First-principles data

Within PW91, InAu (P3m1) (under biaxial strain of -3% in the (0001) plane) is found to have a density of states within about 0.4 eV of the Fermi level of 0.338 states/eV per atom. Within DFT (PBEsol), BaTe2 (I4/mcm) (remark: doubtful: the gap is so narrow that the bands may be inverted) is found to have a mean electron mass of 0.34 electron masses. Within DFT (r2SCAN), TiZrHf2Si4 (Pm) (under biaxial strain of +1.6% in the (010) plane) is found to have a density of states within about 0.2 eV of the Fermi level of 0.257 states/eV per atom, an energy relative to the unstrained cell of 7.534 meV/atom and a mean in-plane stress, positive in tension of 4.386 GPa. Within DFT (PBE), ordered Sc0.25In0.75N (Pm-3m) (-1.2% [111] uniaxial strain) (remark: without LO-TO splitting) is found to have a top optical phonon of 478 cm⁻¹. Mo3NbAs4 (Pm) (under biaxial strain of -1% in the (001) plane) was studied in DFT (PBEsol), where its calculated band gap equals 0.0 eV. WSnO5 (I4mm) (at p = 4 GPa) was studied in DFT (PBEsol), where its change in volume equals -3.459 %. TaAs (I4_1md) (under biaxial strain of +0.8% in the (001) plane) was studied in PET-OMat-S (machine-learned potential), where its lowest optical phonon at the zone centre (negative if imaginary) equals 121.3 cm⁻¹. Within r2SCAN+rVV10, CdPbSe2 (Cm) (remark: doubtful) is found to have a mean electron mass of 0.84 electron masses. When unstrained NiSe (P63/mmc) is measured, the volume is 15.51 Å³/atom (diffraction). hexagonal NiSe (P6_3/mmc) (under biaxial strain of +1% in the (0001) plane) was studied in DFT (PBEsol), where its volume equals 15 Å³ per atom. TaTiGeSi3 (C2) (-3.6% biaxial (100) strain at constant perpendicular cell length) was studied in PET-OMAD-S (machine-learned potential), where its energy relative to the unstrained cell equals 49.99 meV/atom and its mean in-plane stress, positive in tension equals -16.80 GPa. Within PET-MAD-S 1.6 (machine-learned potential), PdPtBr8 (Imm2) (remark: without LO-TO splitting) is found to have a top optical phonon of 252 cm⁻¹. Within DFT (PBEsol), alpha-LiAlO2 (R-3m) (+0.5% biaxial strain in the (0001) plane) is found to have a static permittivity of 12. Within PBE0@PBE, HfSn3O8 (C222) (-2.25% biaxial strain in the (001) plane, other dimensions held) is found to have a calculated smallest direct gap of 5.447 eV. In experiments on unstrained SiO2 (P1), the volume is 14.74 Å³/atom (diffraction). Within non-SCC DFTB (tight binding), SiO2 (P1) (under biaxial strain of -1% in the (001) plane) is found to have a volume of 16 Å³ per atom. Within PET-OMat-S (machine-learned potential), MoTi (C2/m) (+0.75% [001] uniaxial strain) is found to have a volume of 16 Å³ per atom. Within HSE06+D3(BJ), Zn2MgN2 (P-3m1) is found to have a calculated smallest direct gap of 1.289 eV. Within SCAN, VAlY2O7 (Cm) (remark: doubtful: it includes the strain energy of another functional's geometry) is found to have an energy of formation of -3.4 eV per atom. Within PBE0, TaBiC2 (R3m) is found to have a calculated band gap of 1.8 eV. Within MACE-MPA-0 (machine-learned potential), HfZrGe2O8 (Pmm2) (remark: doubtful: it includes the strain energy of another functional's geometry) is found to have an energy of formation of -2.5 eV per atom. BiGaPd3S2 (R-3m) (under biaxial strain of -3% in the (10-10) plane) was studied in DFT (PBE), where its lattice constant c equals 14.10 Å, its density equals 8.276 g/cm³, its mean distance to the nearest neighbour equals 2.507 Å, its shortest distance from Bi to its first shell of neighbours equals 2.856 Å, its longest distance from Bi to its first shell of neighbours equals 2.902 Å and its strain normal to the (10-10) plane equals 3.907 %. Within DFT (LDA), Al3Sc2YN6 (C2/m) (under biaxial strain of -2% in the (001) plane) is found to have a hole mass (harmonic mean over directions) of 0.456 m_e. Within vdW-DF-C09, WBiLiO6 (Imma) is found to have a mean electron mass of 0.81 electron masses. In experiments on unstrained MnCO3 (calcite, R-3c), the ordered moment is 5 μB (for Mn). Within DFT (PBE), calcite-type MnCO3 (under biaxial strain of +1% in the (10-10) plane) is found to have a largest spin moment on one atom of 4.824 μB. Within DFT (PBE), InLiTe2 (P3m1) (under biaxial strain of +1.5% in the (0001) plane) (remark: without LO-TO splitting) is found to have a top optical phonon of 340 cm⁻¹. GaYO3 (R-3) (R-3 chemical order, 43% hetero-pairs) was studied in DFT (PBEsol), where its highest zone-centre vibration of the computed cell equals 639.8 cm⁻¹ and its energy relative to the R32 order with 71% unlike pairs equals 31.88 meV/atom. MnFePt6 (P4/mmm) (-0.8% biaxial strain in the (100) plane) was studied in SCAN, where its density of states within about 0.2 eV of the Fermi level equals 0.581 states/eV per atom, its spin polarisation near the Fermi level equals 8.20 % and its largest spin moment on one atom equals 4.050 μB. Within DFT (PBEsol), orthorhombic TaLaO4 is found to have a calculated smallest direct gap of 3.424 eV. Within rev-vdW-DF2, NiMnSe2 (R3m) is found to have a volume of 20 Å³ per atom. Within DFT (PBE), Al2O3 (R3m) is found to have an energy relative to the Pna21 structure of 74.18 meV/atom. A nanosheet of GaTe was studied in DFT (PBE), where its electron affinity equals 3.7 eV. In the lab, unstrained TiBaO3 (P4mm) shows an electronic permittivity of 5.76 (approximate, square of visible refractive index 2.4) and a size of the birefringence of 0.064 (single crystal, at 600 nm). In the lab, unstrained TiBaO3 (perovskite, P4mm) shows a refractive index of 2.4. Within DFT (LDA), tetragonal perovskite TiBaO3 (under biaxial strain of -0.75% in the (001) plane) is found to have a mean electronic relative permittivity of 6.187, a long-wavelength refractive index (mean over directions) of 2.487 and a birefringence (extraordinary less ordinary index) of -0.161. Within HSEsol, ScBiO3 (R3c) (at p = 5 GPa) is found to have a calculated band gap of 4.1 eV.